First-principles data

[LAK] Ca3Cu2O4Cl2 (I4/mmm), +2% biaxial strain in the (100) plane, other dimensions held: D(E) averaged from about 0.4 eV below to about 0.4 eV above E_F = 0.146 states/eV per atom
[PBEsol0] La3Ag3Bi4 (I-43d): calculated E_g^dir = 1.554 eV
[TPSS] tetragonal TiCu₂Rb₂S₄ (P4₂/mcm, tetragonal): calculated bandgap = 1.7 eV [measured: band gap = 2.19 eV (optical absorption)]
[optB88-vdW] rhombohedral BiInSe₂ (R3m, rhombohedral), +1.5% uniaxial deformation along [11̄00], cell otherwise fixed (remark: doubtful: the k-points may have missed a band edge, or a crossing of bands): calculated bandgap = 0.6 eV
[EAM (force field)] orthorhombic Au₂Cu₂Ni₅ (Immm, orthorhombic), (001) biaxial strain, ε = +2%: energy relative to the unstrained structure = 5.925 meV/atom, half-trace of the in-plane stress tensor (compression negative) = 3.674 GPa
[HSE06] Mg6MnAs2 (P-62m), -0.75% uniaxial strain along [0001]: net spin moment = 0.5 Bohr magnetons per atom
[GW (G₀W₀@r2SCAN)] monoclinic PdTeO₃ (P2₁/m, monoclinic): strong-absorption onset (α = 10 μm⁻¹) = 3.020 eV, reflectance (589 nm) = 18.48 %, refractive index at a wavelength of 589 nm = 2.508, extinction coefficient at 589 nm = 0.007, refractive index at a wavelength of 193 nm = 2.189, extinction coefficient at 193 nm = 1.156
[LDA (VWN)] tetragonal Hf₄O₄TeS₃ (I4mm, tetragonal): reciprocal of the direction-averaged inverse hole effective mass = 0.461 m_0